Calculated properties

Compound & Symmetry & Case & Theory & Remark & Highest zone-center phonon frequency [cm⁻¹] & lab value \\
\hline
ZnMoN2 & P63/mmc & - & HSE06 hybrid DFT & without LO-TO splitting & 777 & - \\
Pd$_5$SnAs & No. 123 & - & DFT (PBEsol) & without LO-TO splitting & 237 & - \\
YAuIn & No. 189 & same cell size and shape as YPdIn & PET-MAD-S 1.6 (machine-learned potential) & without LO-TO splitting & 182 & - \\
MgLuCu$_3$Ag & No. 160 & same cell size and shape as MgScCu$_3$Ag & DFT (PBEsol) & without LO-TO splitting & 300 & - \\
SrTaN$_2$ & No. 166 & - & HISS & without LO-TO splitting & 625 & - \\
h-BN & No. 194 & [11$\bar{2}$0] axis strained by +1%, remaining dimensions unchanged & rev-vdW-DF2 & without LO-TO splitting & 1319 & unstrained BN (hexagonal, AA' stacking, P63/mmc): highest zone-centre phonon = 1367 cm⁻¹ (infrared spectroscopy) \\
ScRhPdCd & No. 216 & same cell size and shape as ScRhNiCd & DFT-LDA & without LO-TO splitting & 247 & - \\
gray As & R-3m & -2% uniaxial strain along [11-20] & r2SCAN+D3(BJ) & without LO-TO splitting & 264 & unstrained As (R-3m): highest zone-centre phonon = 257 cm⁻¹ (A1g mode, crystalline arsenic, Raman) \\